Calculated properties

Calculations on TaPtGa [P6<sub>3</sub>/mmc] with MS0 yield an average volume per atom of 15.4 Å³ per atom.

Calculations on K<sub>2</sub>MnCl<sub>5</sub>Br [I4mm] with r2SCAN0 yield an average volume per atom of 26.2 Å³ per atom.

Calculations on TiNbAu [P4/nmm] with SevenNet-0 (machine-learned potential) yield an average volume per atom of 17.6 Å³ per atom.

Calculations on Mg2CdHgZnS5 [Cm] with PET-OMat-S (machine-learned potential) yield an average volume per atom of 23.8 Å³ per atom.

With r2SCAN, we obtain for PbMg<sub>2</sub>H<sub>6</sub> [P4/mmm] an average volume per atom of 12.7 Å³ per atom.

With PBEsol, we obtain for Ba<sub>2</sub>CaWO<sub>6</sub> [C2/m] (+2% uniaxial strain parallel to [001]) an average volume per atom of 14.7 Å³ per atom. As measured, unstrained Ba2CaWO6 (I4/m) has a volume of 14.81 Å³/atom (diffraction).

With HSE06, we obtain for B<sub>4</sub>AsBi<sub>3</sub> [I-42m] an average volume per atom of 18.3 Å³ per atom.

Calculations on Ga2AsSb [P3m1] with r2SCAN+D3(BJ) yield an average volume per atom of 25.4 Å³ per atom.

Calculations on BaMg<sub>3</sub>Se<sub>4</sub> [Pm-3m] with r2SCAN yield an average volume per atom of 25.8 Å³ per atom.

Calculations on NiPt [R-3m] (+0.75% (10-10) biaxial strain) with EAM (force field) yield an average volume per atom of 12.7 Å³ per atom.

With r2SCAN, we obtain for WTaRuNi [Pmmm] an average volume per atom of 14.3 Å³ per atom.

Calculations on 1T-MoTe2 [P-3m1] with r2SCAN+rVV10 yield an average volume per atom of 25.8 Å³ per atom. Experiment gives MoTe2 (P63/mmc) a volume of 24.96 Å³/atom (diffraction).